Calculated properties

Q: What does HSE give for Sn5C4O (R-3m)?
A: The mean atomic volume is 14 A^3/atom.

Task: estimate the r²SCAN+D3(BJ) result for carbon disulphide (P-3m1, #164).
Answer: mean atomic volume 14 A^3/atom

Q: What does AM05 give for CuGa2PS2 (I-4m2, #119)?
A: The mean atomic volume is 19 A^3/atom.

Task: estimate the GGA-PBEsol result for Ag12In3Sn (P4/mmm, #123).
Answer: mean atomic volume 18 A^3/atom

In experiments on La4Ti3O12 (R-3), the volume is 12.33 Å³/atom (diffraction).
Task: estimate the TM result for La4Ti3O12 (R-3, #148).
Answer: mean atomic volume 12 A^3/atom

Q: What does r²SCAN give for MnNiSn (P63/mmc, #194)?
A: The mean atomic volume is 15 A^3/atom.

Q: What does HISS+SOC give for Ti3Te4 (R-3) (+2% biaxial strain in the (0001) plane)?
A: The mean atomic volume is 28 A^3/atom.

Q: What does r²SCAN give for Au2Ga2Se3S (Fmm2, #42)?
A: The mean atomic volume is 32 A^3/atom.

Q: What does GGA-PBEsol give for Rb2PbCl4 (C2/m, #12)?
A: The mean atomic volume is 32 A^3/atom.

Measurements on SiC (R3m) find a volume of 10.33 Å³/atom (diffraction).
Task: estimate the PET-MAD-S 1.6 (machine-learned potential) result for silicon carbide (R-3m, #166).
Answer: mean atomic volume 11 A^3/atom

Task: estimate the SOGGA result for ScRhSnAl4 (P4/mmm, #123).
Answer: mean atomic volume 18 A^3/atom

Task: estimate the HSE result for La7YO12 (Pm, #6) ((001) biaxial strain, ε = +0.8%).
Answer: mean atomic volume 16 A^3/atom

Q: What does r²SCAN give for Ti3Co3RuAl (C2221, #20)?
A: The mean atomic volume is 13 A^3/atom.

Q: What does r²SCAN give for Cu7Cd (Fm-3m, #225)?
A: The mean atomic volume is 13 A^3/atom.

Task: estimate the MACE-MPA-0 (machine-learned potential) result for Sc2TiAs3 (P-3m1, #164).
Answer: mean atomic volume 19 A^3/atom

Task: estimate the PET-OMAD-S (machine-learned potential) result for CoNiV2Sb4 (P-3m1, #164) ((0001) biaxial strain, ε = -1.5%).
Answer: mean atomic volume 17 A^3/atom

Q: What does GGA-PBEsol give for V2Cu3Ni3 (Pmmm) (+2.4% uniaxial strain along [010])?
A: The mean atomic volume is 12 A^3/atom.

Q: What does r²SCAN give for Hg3Pb2S2Te3 (Cm)?
A: The mean atomic volume is 34 A^3/atom.

Task: estimate the GGA-PBEsol result for BeCd4S5 (I-4) (+2.25% biaxial strain in the (001) plane).
Answer: mean atomic volume 22 A^3/atom

Task: estimate the PBE0-1/3 result for Cd3Mg2Se4Te (Imm2).
Answer: mean atomic volume 29 A^3/atom

Measurements on NiTi (P21/m) find a volume of 13.64 Å³/atom (diffraction).
Task: estimate the TPSS result for NiTi austenite.
Answer: mean atomic volume 13 A^3/atom

Measurements on CO2 (Pa-3) at ambient pressure find a volume of 14.82 Å³/atom (150 K, diffraction).
Q: What does r²SCAN+rVV10 give for CO2 (Fm-3m) (at 6 GPa)?
A: The mean atomic volume is 7 A^3/atom.

Q: What does r²SCAN+rVV10 give for Sr4CoNi3Ga8 (Cm, #8)?
A: The mean atomic volume is 20 A^3/atom.

When C14H10N4 (P-1) is measured, the volume is 9.92 Å³/atom (296 K, diffraction).
Task: estimate the r²SCAN+D3(BJ) result for C14H10N4 (P-1, #2).
Answer: mean atomic volume 9 A^3/atom

Task: estimate the optB88-vdW result for BaCaTaNbO6 (F-43m) (+2% uniaxial strain along [001]).
Answer: mean atomic volume 14 A^3/atom

Q: What does BEEF-vdW give for Cd2Ga2O5 (R3m, #160)?
A: The mean atomic volume is 13 A^3/atom.

Q: What does PET-OMat-S (machine-learned potential) give for Zr2BAs (Cmcm, #63)?
A: The mean atomic volume is 17 A^3/atom.

Task: estimate the GGA-PBEsol result for InGaSSe (Pmn21) (-2% biaxial strain in the (001) plane) (remark: doubtful: it relaxed to a cell whose proportions differ from the given one's by over 8%).
Answer: mean atomic volume 22 A^3/atom

As measured, unstrained Sr3Cr2O8 (R-3m) has a volume of 13.89 Å³/atom (diffraction).
Task: estimate the r²SCAN result for Sr3Cr2O8 (R-3m, #166) (+0.75% axial strain in the [0001] direction).
Answer: mean atomic volume 14 A^3/atom

Q: What does GGA-PBEsol give for Ti6Fe5Al (Immm, #71)?
A: The mean atomic volume is 13 A^3/atom.

Q: What does HSE give for SrCuMnGe2 (I-4m2) (+3% uniaxial strain along [001]) (remark: doubtful)?
A: The mean atomic volume is 20 A^3/atom.

When NaNCO (R3m) is measured, the volume is 13.93 Å³/atom (diffraction).
Q: What does PET-OMat-S (machine-learned potential) give for NaNCO (R3m)?
A: The mean atomic volume is 15 A^3/atom.